Experiment gives unstrained CdS (P63mc) a band gap of 2.4 eV (295 K). PBEsol predicts that greenockite (cadmium(II) sulfide) ((11-20) plane strained biaxially by +2.4%, remaining dimensions unchanged) has a calculated minimum direct band gap of 0.916 eV.
r²SCAN gives potassium hexabromoselenate [No. 225] (uniaxially strained by -1% along [111]) a calculated minimum direct band gap of 2.213 eV.
Measurements on In0.5Ga0.5N (alloy, wurtzite, P63mc) find a band gap of 1.75 eV (film, 295 K, optical absorption). HSE06@PBE gives ordered In0.5Ga0.5N [No. 156] (+3.6% shear, axes [0001] and [1-100]) a calculated minimum direct band gap of 1.317 eV.
B3PW91 gives Ge4SSe2Te [No. 6] (uniaxially strained by -1.5% along [010]) a calculated minimum direct band gap of 1.688 eV.